- cubic SrCl2: optB88-vdW average volume per atom 28.6 Å^3/atom [expt.: volume = 28.23 Å³/atom (diffraction)]
- W [Im-3m], -3% biaxial strain in the (001) plane: PBEsol average volume per atom 15.1 Å^3/atom [expt.: unstrained W (Im-3m): volume = 15.85 Å³/atom (diffraction)]
- hexagonal YCo3B2 (yttrium cobalt boride) [P6/mmm]: LDA average volume per atom 10.3 Å^3/atom [expt.: volume = 11.11 Å³/atom (diffraction)]
- cubic SrB6 (strontium boride) [Pm-3m]: PBEsol average volume per atom 10.4 Å^3/atom
- zinc-blende ZnS [F-43m], -3% uniaxial strain along [001]: PET-OMat-S (machine-learned potential) average volume per atom 20.0 Å^3/atom [expt.: unstrained ZnS (F-43m): volume = 19.78 Å³/atom (diffraction)]
- rhombohedral NaNCO [R3m], +1.5% biaxial strain in the (0001) plane: LDA average volume per atom 13.3 Å^3/atom [expt.: unstrained NaNCO (R3m): volume = 13.93 Å³/atom (diffraction)]
- CaNi2Si2 [I4/mmm]: MACE-MPA-0 (machine-learned potential) average volume per atom 15.5 Å^3/atom
- orthorhombic In3PAsSb [Imm2]: PET-OMAD-S (machine-learned potential) average volume per atom 29.2 Å^3/atom
- tetragonal intermetallic W3Nb2 [I4/mmm]: r2SCAN average volume per atom 16.6 Å^3/atom
- AlB2-type YB2: rev-vdW-DF2 average volume per atom 12.1 Å^3/atom [expt.: volume = 12.12 Å³/atom (diffraction)]
- tetragonal Al2PSb [P-4m2], +1.5% uniaxial strain along [001]: LAK average volume per atom 25.5 Å^3/atom
- chalcopyrite TlCuSe2: PBEsol average volume per atom 25.2 Å^3/atom [expt.: volume = 24.81 Å³/atom (diffraction)]